DFT results

CsI₆RbSn (F4̄3m, no. 216); PBEsol+D3(BJ); volume per atom: 38 Å³ per atom
Ba₂Cs (P6₃/mmc, no. 194); MACE-MPA-0 (machine-learned potential); volume per atom: 80 Å³ per atom
C14 Be₂V; PET-MAD-S 1.6 (machine-learned potential); volume per atom: 10 Å³ per atom
AsIn₃Sb₂ (Imm2, no. 44); DFT-PBE; volume per atom: 34 Å³ per atom
AlN₂Ti₆Tl (Fm3̄m, no. 225); LAK; volume per atom: 15 Å³ per atom
Al₂S₃ (R3̄c, no. 167); MACE-MPA-0 (machine-learned potential); volume per atom: 18 Å³ per atom
Cl₄K₂Pd (P4/mmm, no. 123); revPBE; volume per atom: 33 Å³ per atom; vs expt.: volume = 28.77 Å³/atom (diffraction)
As₂BeGe (R3m, no. 160); RPBE; volume per atom: 21 Å³ per atom
B₄LuTi (Immm, no. 71); DFT-PBEsol; volume per atom: 10 Å³ per atom
beta-AlGaO₃; WC; volume per atom: 10 Å³ per atom
Co₃Cu (I4/mmm, no. 139); MACE-MPA-0 (machine-learned potential); volume per atom: 11 Å³ per atom
IrNi (P4/mmm, no. 123); DFT-PBE; volume per atom: 13 Å³ per atom
AsGa₅N₄ (Cm, no. 8); DFT-PBE; volume per atom: 14 Å³ per atom
Nb3In (Pm-3n); DFT-PBE; volume per atom: 19 Å³ per atom; vs expt.: volume = 18.64 Å³/atom (diffraction)
Sc₂Se₄Zn (Fd3̄m, no. 227); PET-OMat-S (machine-learned potential); volume per atom: 24 Å³ per atom
GeNi₂Si (P2₁/m, no. 11); DFT (LDA); volume per atom: 12 Å³ per atom
As₂GePb (Cm, no. 8); MACE-MPA-0+D3(BJ) (machine-learned potential); volume per atom: 25 Å³ per atom
CaCo₄Si₄Zr (C2/m, no. 12); MACE-MPA-0 (machine-learned potential); volume per atom: 14 Å³ per atom
CdPbSeSn₂Te₃ (Pmmm, no. 47); DFT-PBEsol; volume per atom: 29 Å³ per atom
AlAsGaN (P3m1, no. 156); PET-OMat-S (machine-learned potential); volume per atom: 17 Å³ per atom
Ti6CN5 (C2/m); DFT-PBE; volume per atom: 10 Å³ per atom
Cl₆Cs₂Pd (Fm3̄m, no. 225); DFT (LDA); volume per atom: 26 Å³ per atom
CoRh (P6̄m2, no. 187); MACE-MPA-0 (machine-learned potential); volume per atom: 13 Å³ per atom
MoSi2-type AlAu₂; EAM (force field); volume per atom: 17 Å³ per atom
BiNa (P4/mmm, no. 123); AM05; volume per atom: 28 Å³ per atom
NbSb₂Ta (Imm2, no. 44); PET-OMat-S+D3(BJ) (machine-learned potential); volume per atom: 21 Å³ per atom
MoSe₄W (Pmma, no. 51); r²SCAN+D3(BJ); volume per atom: 21 Å³ per atom
γ-CuTi (P4/nmm, no. 129); EAM (force field); volume per atom: 15 Å³ per atom; vs expt.: volume = 14.22 Å³/atom (diffraction)
Ir₄Ni₂PdPtSi₈ (Cm, no. 8); SevenNet-l3i5 (machine-learned potential); volume per atom: 14 Å³ per atom
AgBiCl₂S (Cmcm, no. 63); PET-OMat-S (machine-learned potential); volume per atom: 25 Å³ per atom; vs expt.: volume = 24.02 Å³/atom (diffraction)
InN₅Sc₃Y (Imm2, no. 44); DFT-PBEsol; volume per atom: 12 Å³ per atom
HfSe₆TiZr (P312, no. 149); PBE+D3(BJ); volume per atom: 23 Å³ per atom